Computed values

Calculations on tetragonal Nb5Ge3 with DFT (r2SCAN) yield a formation energy of -0.5 eV per atom.
With vdW-DF-cx, we obtain for Gd5Si3 [P63/mcm] a Gd spin magnetic moment ms of 7.12 μ_B.
With hybrid DFT (HSE06), we obtain for L12 HfRh3 a formation energy of -0.9 eV per atom.
Calculations on AlB2-type terbium diboride with revPBE yield an a of 3.321 angstrom and a c lattice constant of 3.922 angstrom. In experiments on it, a = 3.29, c = 3.878 Å (AlB2 type).
Calculations on L12 CrPt3 [Pm-3m] with HSEsol yield an average volume per atom of 15 A^3/atom. As measured, it has a volume of 14.52 Å³/atom (diffraction).
Calculations on double perovskite Ba2MgWO6 [Fm-3m] (on the r2SCAN structure) with an optimally tuned hybrid with spin-orbit coupling yield a calculated smallest valence-to-conduction band separation at the same k-point of 4.96 eV.
With AM05, we obtain for manganese tungsten oxide (MnWO4) [P2/c] (remark: without LO-TO splitting) a highest phonon wavenumber at q = 0 (without LO–TO splitting) of 790 cm⁻¹. In the lab, it shows a highest zone-centre phonon of 885 cm⁻¹ (Raman scattering).
Calculations on inverse spinel magnesium ferrite [Imma] (on the r2SCAN+U structure) with hybrid DFT (HSE06) (remark: on the structure from r²SCAN+U, of the electrons alone, at long wavelengths) yield an optical refractive index of 2.16 and a n_max − n_min of 0.0628. Experimentally, MgFe2O4 (spinel, Fd-3m) has a refractive index of 2.38 (at 589 nm).
Calculations on Pd(IO3)2 [Pbca] with HSE06, corrected for spin-orbit coupling yield a formation energy of -0.2 eV per atom.
With DFT (PBEsol), we obtain for GdRh2 [Fd-3m] a magnetic moment of 2.3 μ_B/atom. When GdRh2 (Fd-3m) is measured, the net moment is 2.33 μB/atom (roughly, by magnetic measurements).
With DFT (PBEsol), we obtain for TaNi3 [P21/m] an a of 4.486 angstrom, a unit cell dimension b of 5.061 angstrom, a c lattice constant of 8.536 angstrom and a β angle of 100.82 deg. In experiments on it, a = 4.532, b = 5.125, c = 8.632 Å (quoted cell, on the paper's own axes).
With r2SCAN+D3, we obtain for double perovskite barium zinc tungstate an a of 8.100 angstrom. Measurements on it find a = 8.116 Å.
With rVV10, we obtain for cubic europous fluoride a calculated band gap Eg of 0.0 eV.
Calculations on potassium tetrasilicate (K2Si4O9) [P63/m] with BLYP yield a formation energy of -2.7 eV per atom. As measured, K2Si4O9 (P-1) has a formation enthalpy of -4310 kJ/mol (298 K, thermochemical tables).
Calculations on calomel (mercury monochloride) with rev-vdW-DF2 yield a calculated band gap Eg of 2.3 eV. Experiment gives it a band gap of 3.5 eV.
Calculations on strontium metagermanate (SrGeO3) [Pm-3m] with DFT (PBEsol) (remark: of the electrons alone, at long wavelengths) yield an optical refractive index of 2.23 and a n_max − n_min of 0.000.